Task: estimate the GGA-PBEsol result for monoclinic SnSiO4 (C2/m).
Answer: lattice constant a 12.12 Å, b-axis lattice constant 5.805 Å, lattice parameter c 8.132 Å, D_calc 3.039 g/cc, average nearest-neighbor distance 1.696 Å and ∠(a, c) of the conventional cell 126.4 degrees

Q: What does MACE-MPA-0+D3(BJ) (machine-learned potential) give for trigonal Mo2SSe2Te (P3m1) ([11-20], [0001] shear strain component = +6.75%) (remark: without LO-TO splitting)?
A: The top zone-centre optical mode is 413 1/cm.

Q: What does GGA-PBE give for B2 MgAu (Pm-3m) (under biaxial strain of +3% in the (111) plane, other dimensions fixed) (remark: without LO-TO splitting)?
A: The top zone-centre optical mode is 181 1/cm.

Q: What does GGA-PBEsol give for trigonal Sc5AlN6 (P3m1) (lattice parameters set to Ga5AlN6 values)?
A: The average nearest-neighbor distance is 1.913 Å and the mean distance between the scandium site and the 4 closest atoms is 1.956 Å.

Experiment gives RuAl2 (Fddd) at ambient pressure a band gap of 0.3 eV (polycrystal, 95% dense, Arrhenius fit of resistivity above 500 K).
Q: What does GGA-PBE give for tetragonal RuAl2 (I4/mmm) (at 10 GPa)?
A: The theoretical bandgap energy is 0.00 eV.

Experiment gives MoB2 (P6/mmm) a volume of 8.14 Å³/atom (diffraction).
Q: What does DFT-LDA give for alpha-molybdenum diboride (P6/mmm)?
A: The V/N is 8.5 A^3/atom.

Q: What does GGA-PBE give for tetragonal MnFePt6 (P4/mmm) (under biaxial strain of +1.6% in the (100) plane, other dimensions fixed)?
A: The theoretical bandgap energy is 0.00 eV.

Task: estimate the r²SCAN result for monoclinic Hf3GeO8 (Cm).
Answer: theoretical minimum direct band gap 3.895 eV

Task: estimate the DFT-LDA result for β-gallium(III) nitride (+2.25% uniaxial strain parallel to [111]).
Answer: elastic strain energy 6.362 meV per atom and axial stress under uniaxial loading (tensile positive) 8.253 GPa

Task: estimate the EAM (force field) result for L12 Ni3Au.
Answer: minimum optical phonon frequency ω_min at the Γ point (imaginary modes negative) 132.6 1/cm

Q: What does HSE06@PBE give for NaH (Fm-3m) (+0.5% biaxial strain in the (001) plane)?
A: The theoretical minimum direct band gap is 5.790 eV.

Q: What does GGA-PBEsol give for rhombohedral MgBi2TiO6 (R-3) (biaxial ε∥ = +0.5%, (0001) plane)?
A: The strain component in the direction normal to (0001) is -0.245 %.

Task: estimate the GGA-PBE result for trigonal Cu2InAlSe4 (P-3m1).
Answer: G_Hill 12.87 GPa, Hill-averaged Young's modulus 35.60 GPa, elastic stiffness coefficient c11 62.87 GPa, elastic stiffness coefficient c13 35.75 GPa and elastic stiffness coefficient c33 194.0 GPa

Task: estimate the GGA-PBE result for monoclinic VPtTe4 (P2/m).
Answer: magnetic moment 0.28 Bohr magnetons per atom

Q: What does GFN1-xTB (tight binding) give for rhombohedral InGa3O6 (R3) (+0.75% uniaxial strain parallel to [0001])?
A: The axial stress under uniaxial loading (tensile positive) is 1.100 GPa.

When Na2Te (Fm-3m) is measured, the volume is 32.60 Å³/atom (diffraction).
Q: What does r²SCAN give for antifluorite sodium telluride?
A: The V/N is 32.1 A^3/atom.